First-principles data

| Crystal | Space group | Case | Functional | Remark | E_form [eV/atom] | expt. |
|---|---|---|---|---|---|---|
| orthorhombic ordered Sn0.5Si0.5 | Pmma, #51 | - | PBE | - | 0.16 | - |
| AgHf2N3 | R-3m | - | PBE | doubtful: it includes the strain energy of another functional's geometry | -1.30 | - |
| orthorhombic KAu4SnGe | Ima2, #46 | - | PET-OMAD-S (machine-learned potential) | - | -0.17 | - |
| trigonal Hf3Zr3C4N2 | P321, #150 | - | revTPSS | doubtful: it includes the strain energy of another functional's geometry | -1.20 | - |
| tetragonal mercury gallium telluride (HgGa2Te4) | I-42m, #121 | - | PET-OMAD-S (machine-learned potential) | - | -0.25 | - |
| Zr2S3O | Pmc21 | - | r²SCAN+D3(BJ)-ATM | - | -2.20 | - |
| tetragonal Ba2ZrTiO6 | P4/mmm, #123 | - | LDA | doubtful: it includes the strain energy of another functional's geometry | -3.57 | - |
| rhombohedral indium monoselenide (InSe) | R3m, #160 | sheet, layer count 1 | PBE+D3 | doubtful: it includes the strain energy of another functional's geometry | -0.48 | - |
| orthorhombic ordered In0.5Sc0.5N | Pmmn, #59 | - | PET-MAD-S 1.6 (machine-learned potential) | - | -1.07 | - |
| monoclinic H4MnO2Cl2 | C2/m, #12 | - | revTPSS | not the ground state; doubtful: it includes the strain energy of another functional's geometry | -0.95 | formation enthalpy = -261 kcal/mol (298 K) |
| monoclinic ordered InP0.5As0.5 | Cm, #8 | - | PET-OMat-S (machine-learned potential) | - | -0.23 | - |
| K3B2Ta3O12 | P-62m | - | PBEsol | - | -2.68 | - |
| monoclinic InAl3AsPSb2 | Cm, #8 | - | PBEsol | - | -0.22 | - |
| B2 TiRu | Pm-3m | - | PET-OMat-S (machine-learned potential) | - | -0.75 | formation enthalpy = -154 kJ/mol (by calorimetry) |
| Cs2O | R-3m | - | r2SCAN | doubtful: it includes the strain energy of another functional's geometry | -1.13 | formation enthalpy = -346 kJ/mol (anti-CdCl2 type) |
| InGaSSe | R3m | sheet, 1 layer | LDA | - | -0.52 | - |
| orthorhombic Co3Cu2AgSn2 | Pmm2, #25 | - | PET-OMat-S (machine-learned potential) | - | 0.14 | - |
| CsRbSb4S8 | P1 | - | PBE | - | -0.52 | - |
| tetragonal CsRbFCl | P4mm, #99 | - | LDA | - | -2.43 | - |
| monoclinic BaSrSbVO6 | Pm, #6 | - | PBE | doubtful: it includes the strain energy of another functional's geometry | -2.30 | - |
| monoclinic Mg3ZnCd4S8 | Pm, #6 | - | r2SCAN | doubtful: it includes the strain energy of another functional's geometry | -1.12 | - |
| trigonal MnZnSe2 | P-3m1, #164 | - | MACE-MPA-0 (machine-learned potential) | - | -0.41 | - |
| BaSrHf2O6 | Cmmm | - | LDA | doubtful: it includes the strain energy of another functional's geometry | -3.77 | - |
| Cu3Al | Pmmn | - | PBE | - | -0.19 | Cu3Al (phase not stated): formation enthalpy = -16.8 kcal/mol (298 K) |
| B2 iron rhodium | Pm-3m, #221 | - | PBE | - | -0.06 | - |
| monoclinic ZnAl2Se2Te2 | C2, #5 | - | PBEsol | - | -0.58 | - |
| rhombohedral Al4NiAg3 | R-3m, #166 | - | PBE | - | -0.08 | - |
| orthorhombic ordered Hf0.5Ti0.5Si2 | F222, #22 | - | PBEsol | - | -0.61 | - |
| AgIn | P-6m2 | - | WC | doubtful: it includes the strain energy of another functional's geometry | 0.03 | - |
| Mg2Zn2S3Te | Amm2 | - | PBE | - | -0.94 | - |
| orthorhombic TiNbMo2 | Imm2, #44 | - | LDA | - | -0.15 | - |
| Na2PtH6 | Fm-3m | - | SevenNet-l3i5 (machine-learned potential) | - | -0.34 | - |